Computed values

## Sr2MoH2 (#69)
HISS results
remark: doubtful
highest zone-centre vibration of the computed cell: 950.3 cm⁻¹

## Ag2GeTe2S (Cmc21)
DFT-LDA results
highest zone-centre vibration of the computed cell: 311.5 cm⁻¹

## Hf2TaNbGe2 (#71)
SevenNet-l3i5 (machine-learned potential) results
highest zone-centre vibration of the computed cell: 250.4 cm⁻¹

## ZrGeSb (#129)
PET-OMAD-S (machine-learned potential) results
highest zone-centre vibration of the computed cell: 218.6 cm⁻¹

## Ir2SOCl2 (Pm)
rVV10 results
highest zone-centre vibration of the computed cell: 499.5 cm⁻¹

## kagome-staircase Ni3V2O8
DFT (r2SCAN) results
highest zone-centre vibration of the computed cell: 869.3 cm⁻¹
largest spin moment on one atom: 1.639 μB
expt.: ordered moment 2.28 μB (single crystal, for Ni, 0.1 K, single-crystal neutron diffraction)

## MgBiAsO4 (#8)
DFT (r2SCAN) results
highest zone-centre vibration of the computed cell: 689.9 cm⁻¹

## β-PbF2
DFT-LDA results
highest zone-centre vibration of the computed cell: 337.3 cm⁻¹

## SrCaO2 (#123)
r2SCAN+D4 results
highest zone-centre vibration of the computed cell: 389.2 cm⁻¹
energy of mixing from SrO and CaO in the Fm-3m structure: 55.35 meV/atom

## LaSeF (#63)
PET-MAD-S 1.6 (machine-learned potential) results
highest zone-centre vibration of the computed cell: 374.3 cm⁻¹

## Ba2SeS (#123)
DFT (r2SCAN) results
highest zone-centre vibration of the computed cell: 177.9 cm⁻¹

## SiGeS2 (Cm)
r2SCAN+D3(BJ) results
highest zone-centre vibration of the computed cell: 551.5 cm⁻¹
energy of mixing from SiS and GeS in the Cmc21 structure: 10.04 meV/atom

## WAlSe3S (#38)
hybrid DFT (HSE06) results
highest zone-centre vibration of the computed cell: 405.9 cm⁻¹

## CsLiAgCl2I (#4)
DFT (r2SCAN) results
highest zone-centre vibration of the computed cell: 418.7 cm⁻¹
energy of mixing from CsLi2Cl2I and CsAg2Cl2I in the P21/m structure: 12.27 meV/atom

## CuAgS2C2O6F6 (#146)
rVV10 results
highest zone-centre vibration of the computed cell: 1110 cm⁻¹

## LaNiON (Pmmm)
PET-OMat-S (machine-learned potential) results
highest zone-centre vibration of the computed cell: 583.1 cm⁻¹

## Sc3SbGa4O12 (#3)
hybrid DFT (HSE06) results
highest zone-centre vibration of the computed cell: 779.8 cm⁻¹

## ScSeCl (#59)
PET-OMat-S+D3(BJ) (machine-learned potential) results
highest zone-centre vibration of the computed cell: 319.6 cm⁻¹

## In2GaAlN2P2 (#38)
DFT (r2SCAN) results
highest zone-centre vibration of the computed cell: 508.3 cm⁻¹
energy of mixing from Ga3AlN2P2 and In3AlN2P2 in the Amm2 structure: -0.977 meV/atom

## Sr2PbGeO4 (#25)
DFT (PBEsol) results
highest zone-centre vibration of the computed cell: 715.9 cm⁻¹

## SnGe2Si (#25)
hybrid DFT (HSE06) results
highest zone-centre vibration of the computed cell: 375.3 cm⁻¹

## ScZrTi2Sb2 (#107)
PET-OMat-S (machine-learned potential) results
highest zone-centre vibration of the computed cell: 270.5 cm⁻¹

## In2GaP2Sb (P1)
DFT (PBEsol) results
highest zone-centre vibration of the computed cell: 343.0 cm⁻¹

## FrTl2NbSe2S2 (#42)
PET-MAD-S 1.6 (machine-learned potential) results
highest zone-centre vibration of the computed cell: 427.2 cm⁻¹
energy of mixing from FrTl2NbS4 and FrTl2NbSe4 in the I-42m structure: -19.40 meV/atom